Simulation summary

AlN(110) surface (Fm-3m, cubic), 15.7 Å thick layer | DFT (PBE) | theoretical smallest direct gap: 1.244 eV; vs experimental value: AlN (F-43m): smallest direct gap 5.93 eV (film, spectroscopic ellipsometry)
CaMnSi(100) surface (P4/nmm, tetragonal), 7.9 Å thick layer | DFT (PBE) | work function: 3.3 eV
chalcopyrite-type CuPN2(110) surface, 7.7 Å thick layer | PET-OMAD-S (machine-learned potential) | surface energy: 1.6 J/m2
ordered FeS0.5Se0.5 (P4mm, tetragonal) | rev-vdW-DF2 | lattice constant a: 3.614 Å | lattice constant c: 5.205 Å | density: 5.441 g/cm³ | mean distance to the nearest neighbour: 2.194 Å | mean spacing of the layers: 5.205 Å
Ga7P4As2Sb (P1, triclinic), neutral Ga-site vacancy (next to 1 As, 1 P and 2 Sb), 28-atom cell, μ_i = μ_i(pure element) | DFT (PBEsol) | formation energy: 2.3 eV
Sr2HfO4 (P42/ncm), neutral Hf-on-Sr antisite, 28-atom cell, from the pure elements | MACE-MPA-0+D3(BJ) (machine-learned potential) | formation energy: 1.6 eV
CaZnF4(010) surface (Cmmm, orthorhombic), 3.5 Å thick layer | PBE0@PBE | theoretical smallest direct gap: 6.703 eV
SnSSe (C2/m, monoclinic), 2D form, 2 monolayers | PBEsol+D3(BJ) | electron affinity: 5.3 eV